ordered CsI0.75Br0.25 (No. 229) by DFT (PBE) → cell volume per atom 45.9 Å^3/atom
chalcopyrite copper indium telluride by DFT-LDA → cell volume per atom 28.4 Å^3/atom [expt.: volume 29.33 Å³/atom (diffraction)]
wurtzite zinc oxide, at 5 GPa by PET-MAD-S 1.6+D3(BJ) (machine-learned potential) → cell volume per atom 11.3 Å^3/atom [expt.: ZnO (P63mc) at ambient pressure: volume 11.80 Å³/atom (diffraction)]
CuAgRhRu (No. 216) by MACE-MPA-0 (machine-learned potential) → cell volume per atom 14.7 Å^3/atom